Calculated properties

When BaBiO3 (C2/m) is measured, the volume is 16.35 Å³/atom (diffraction). According to PET-OMat-S (machine-learned potential), monoclinic BaBiO3 in C2/m has a volume of 17.2 Å³ per atom.

At the revPBE level, CuPt-ordered InGaSb2 in R3m shows a volume of 34.0 Å³ per atom.

In experiments on LiMnPO4 (Pnma), the volume is 10.81 Å³/atom (diffraction). At the SevenNet-l3i5 (machine-learned potential) level, LiMnPO4 (lithium manganese(II) phosphate) in P-42c shows a volume of 13.2 Å³ per atom.

When unstrained Ba2TiSi2O8 (P4bm) is measured, the volume is 14.54 Å³/atom (diffraction). At the DFT-PBE level, Ba2TiSi2O8 in P4bm (ε_biax = +4.5% in the (001) plane) shows a volume of 15.9 Å³ per atom.